Computed values

| Formula | Symmetry | Theory | Remark | Magnetic moment [μ_B/atom] | observed |
|---|---|---|---|---|---|
| rutile iridium oxide | - | vdW-DF3-opt2 | - | 0.00 | - |
| Heusler Ni2ZrAl | - | revPBE | - | 0.00 | - |
| Cr3Si-type triniobium aluminide | - | HSE06+D3 | - | 0.00 | - |
| L12-ordered CoPt3 | - | vdW-DF-cx | - | 0.71 | saturation moment per atom 0.7 μB |
| hematite (ferric oxide) | - | r2SCAN+D3 | in its own antiferromagnetic order | 0.00 | saturation moment per atom 0.002 μB (α (hematite), in a saturating field, along perpendicular to [111], weak ferromagnetic moment of canted antiferromagnet) |
| B2 RuGa | Pm-3m, No. 221 | rev-vdW-DF2 | - | 0.00 | - |
| heazlewoodite (nickel subsulfide) | - | r2SCAN meta-GGA | - | 0.00 | - |
| TiBe12 | I4/mmm | HSE06 hybrid DFT | - | 0.00 | - |